PbSnSSe in R3m, no. 160 (+1.6% biaxial strain in the (0001) plane) was studied in PBE+SOC, where its energy relative to the unstrained cell equals 3.293 meV/atom and its mean in-plane stress, positive in tension equals 1.136 GPa. Within DFT (PBE), CuGaO$_{2}$ in Cmc2$_{1}$, no. 36 (+0.75% biaxial strain in the (001) plane) is found to have a density of states within about 0.2 eV of the Fermi level of 0.365 states/eV per atom. Na2TaNbO6 in R3 (+1.5% biaxial strain in the (0001) plane) was studied in DFT (r2SCAN), where its energy relative to the unstrained cell equals 5.506 meV/atom and its mean in-plane stress, positive in tension equals 4.516 GPa. K$_{3}$NaFeCl$_{6}$ in R-3m, no. 166 was studied in DFT (LDA), where its largest spin moment on one atom equals 3.358 μB. CdZn$_{5}$O$_{6}$ in Cm, no. 8 was studied in MACE-MPA-0 (machine-learned potential), where its volume equals 13.1 Å³ per atom. CoNiCu2 in Imm2 (+1.5% uniaxial strain along [001]) was studied in DFT (PBEsol), where its lattice constant a equals 2.449 Å, its lattice constant b equals 8.257 Å, its lattice constant c equals 4.350 Å, its density equals 9.240 g/cm³, its mean distance to the nearest neighbour equals 2.449 Å and its shortest distance from Ni to its first shell of neighbours equals 2.449 Å. Si$_{2}$CGe in P3m1, no. 156 (-0.8% biaxial strain in the (11-20) plane) was studied in DFT (PBE), where its density of states within about 0.2 eV of the Fermi level equals 0.165 states/eV per atom. La$_{3}$Ni$_{2}$B$_{2}$N$_{3}$ in I4/mmm, no. 139 (-1.2% biaxial strain in the (001) plane) was studied in DFT (PBEsol), where its volume equals 13.5 Å³ per atom. Measurements on unstrained La3Ni2B2N3 (I4/mmm) find a volume of 14.30 Å³/atom (diffraction).